Computed values

Task: estimate the rev-vdW-DF2 result for chalcopyrite CdSnAs2 in I-42d.
Answer: unit cell dimension a 6.168 Å and c-axis lattice parameter 12.100 Å
Experimentally, it has a = 6.099, c = 11.926 Å (chalcopyrite, powder XRD).

Q: What does LDA give for In2Li2GeSe6 in Cc?
A: The unit cell dimension a is 12.518 Å, the cell parameter along the b axis is 7.316 Å, the c-axis lattice parameter is 12.478 Å and the unit cell parameter beta is 110.59 deg.
Measurements on it find a = 12.723, b = 7.453, c = 12.67 Å (single crystal, 296 K, single-crystal diffraction, on the paper's own axes).

Q: What does r2SCAN+D4 give for ScPd in Pm-3m?
A: The unit cell dimension a is 3.285 Å.
As measured, it has a = 3.283 Å (CsCl type).

Task: estimate the r2SCAN+rVV10 result for monoclinic Ni3Ta.
Answer: unit cell dimension a 4.485 Å, cell parameter along the b axis 5.057 Å, c-axis lattice parameter 8.535 Å and unit cell parameter beta 100.86 deg
Measurements on Ni3Ta (P21/m) find a = 4.532, b = 5.125, c = 8.632 Å (quoted cell, on the paper's own axes).

Task: estimate the PBE result for AlB2-type ZrB2.
Answer: unit cell dimension a 3.171 Å and c-axis lattice parameter 3.543 Å
In the lab, ZrB2 (P6/mmm) shows a = 3.169, c = 3.531 Å (C32 (AlB2 type)).

Task: estimate the revPBE result for strontiofluorite (SrF2).
Answer: unit cell dimension a 5.938 Å
Experiment gives it a = 5.802 Å (fluorite, powder, raw material, X-ray diffraction).

Q: What does OFR2 give for Al2Fe3Si4 in Cmcm?
A: The unit cell dimension a is 3.624 Å, the cell parameter along the b axis is 12.123 Å and the c-axis lattice parameter is 9.983 Å.
As measured, Al2Fe3Si4 (Cmcm) has a = 3.669, b = 12.385, c = 10.147 Å (293 K, diffraction, on the paper's own axes).

Task: estimate the LDA result for hexagonal CrH.
Answer: unit cell dimension a 2.624 Å and c-axis lattice parameter 4.264 Å
Experiment gives it a = 2.727 Å (hcp).

Task: estimate the rVV10 result for Ba2V2Te2O11 in P21/m.
Answer: unit cell dimension a 7.528 Å, cell parameter along the b axis 7.733 Å, c-axis lattice parameter 9.641 Å and unit cell parameter beta 93.59 deg

Task: estimate the HSEsol result for chalcopyrite CuInS2 in I-42d.
Answer: unit cell dimension a 5.481 Å and c-axis lattice parameter 11.068 Å
As measured, CuInS2 (I-42d) has a = 5.528, c = 11.08 Å (chalcopyrite, 298 K).

Q: What does r2SCAN+rVV10 give for CaC2-type BaO2?
A: The unit cell dimension a is 3.791 Å and the c-axis lattice parameter is 6.812 Å.
Experimentally, it has a = 3.802, c = 6.779 Å (diffraction).

Q: What does PBE+D3 give for skutterudite Ru4CeP12?
A: The unit cell dimension a is 8.002 Å.
Experiment gives it a = 8.038 Å (X-ray diffraction).

Task: estimate the vdW-DF3-opt2 result for FeB-type TiB.
Answer: unit cell dimension a 6.083 Å, cell parameter along the b axis 3.041 Å and c-axis lattice parameter 4.540 Å
In experiments on it, a = 6.12, b = 3.06, c = 4.56 Å (diffraction, on the paper's own axes).

Q: What does LDA give for α-Bi2O5Se?
A: The unit cell dimension a is 11.099 Å, the cell parameter along the b axis is 16.118 Å and the c-axis lattice parameter is 5.425 Å.
In experiments on it, a = 11.425, b = 16.244, c = 5.487 Å (293 K, diffraction, on the paper's own axes).

Task: estimate the HSE06+D3 result for NdN in Fm-3m.
Answer: unit cell dimension a 5.089 Å
As measured, NdN (Fm-3m) has a = 5.15 Å (NaCl type).

Q: What does r²SCAN give for Bi12GeO20 in I23?
A: The unit cell dimension a is 10.191 Å.
Experimentally, it has a = 10.146 Å (single crystal).

Q: What does BEEF-vdW give for Er in P6_3/mmc?
A: The unit cell dimension a is 3.574 Å and the c-axis lattice parameter is 5.558 Å.
In experiments on it, a = 3.56, c = 5.595 Å (hexagonal).

Q: What does r2SCAN-L give for rock salt ZrN?
A: The unit cell dimension a is 4.588 Å.
Experiment gives it a = 4.576 Å (cubic, combustion-synthesized powder).

Task: estimate the optB86b-vdW result for tetragonal VEuO4 in I4_1/amd.
Answer: unit cell dimension a 7.271 Å and c-axis lattice parameter 6.387 Å
As measured, it has a = 7.237, c = 6.367 Å (zircon).

Task: estimate the r2SCAN+D3 result for chalcopyrite CdGeP2 in I-42d.
Answer: unit cell dimension a 5.732 Å and c-axis lattice parameter 10.769 Å
In the lab, it shows a = 5.741, c = 10.775 Å (chalcopyrite, 298 K).

Q: What does revPBE give for Ga4Pb4GeS12 in P-42_1c?
A: The unit cell dimension a is 13.162 Å and the c-axis lattice parameter is 6.494 Å.
Measurements on it find a = 12.673, c = 6.128 Å (tetragonal).

Task: estimate the HSE06+D3 result for stibnite Sb2S3 in Pnma.
Answer: unit cell dimension a 11.036 Å, cell parameter along the b axis 3.795 Å and c-axis lattice parameter 10.968 Å
In experiments on it, a = 11.299, b = 3.831, c = 11.227 Å (diffraction, on the paper's own axes).

Task: estimate the PBE0 result for BaH2 in Pnma.
Answer: unit cell dimension a 6.808 Å, cell parameter along the b axis 4.148 Å and c-axis lattice parameter 7.836 Å
Measurements on BaH2 (Pnma) find a = 6.792, b = 4.168, c = 7.858 Å (diffraction, on the paper's own axes).

Task: estimate the r2SCAN0 result for phase II CsNO3.
Answer: unit cell dimension a 10.848 Å and c-axis lattice parameter 7.682 Å
In the lab, CsNO3 (P31) shows a = 10.95, c = 7.8 Å (diffraction).

Q: What does PBEsol give for Cd4As2I3 in Pa-3?
A: The unit cell dimension a is 12.963 Å.
As measured, Cd4As2I3 (Pa-3) has a = 12.993 Å (diffraction).

Q: What does r2SCAN+D3 give for B2 AuCs?
A: The unit cell dimension a is 4.218 Å.
In experiments on it, a = 4.258 Å (single crystal, single-crystal structure refinement).

Q: What does PBE0 give for Cs2CuNbSe4 in Fddd?
A: The unit cell dimension a is 5.820 Å, the cell parameter along the b axis is 14.878 Å and the c-axis lattice parameter is 25.905 Å.
Measurements on Cs2CuNbSe4 (Fddd) find a = 5.804, b = 14.486, c = 25.418 Å (293 K, diffraction, on the paper's own axes).

Task: estimate the PBEsol result for D022 TaAl3 in I4/mmm.
Answer: unit cell dimension a 3.830 Å and c-axis lattice parameter 8.501 Å
In the lab, it shows a = 3.84 Å (tI8).

Q: What does BLYP give for IrSe2 in Pnma?
A: The unit cell dimension a is 21.772 Å, the cell parameter along the b axis is 3.863 Å and the c-axis lattice parameter is 6.157 Å.
In the lab, it shows a = 20.94, b = 3.74, c = 5.93 Å (diffraction, on the paper's own axes).

Q: What does MS2 give for 1T-ZrS2 in P-3m1?
A: The unit cell dimension a is 3.677 Å and the c-axis lattice parameter is 6.224 Å.
As measured, it has a = 3.69, c = 5.87 Å (CdI2 type).

Task: estimate the r²SCAN result for CoSc2 in I4/mcm.
Answer: unit cell dimension a 6.280 Å and c-axis lattice parameter 5.632 Å
When it is measured, a = 6.375, c = 5.616 Å (CuAl2 type).

Q: What does r2SCAN0 give for cubic perovskite ZnKF3?
A: The unit cell dimension a is 4.025 Å.
Experimentally, it has a = 4.054 Å.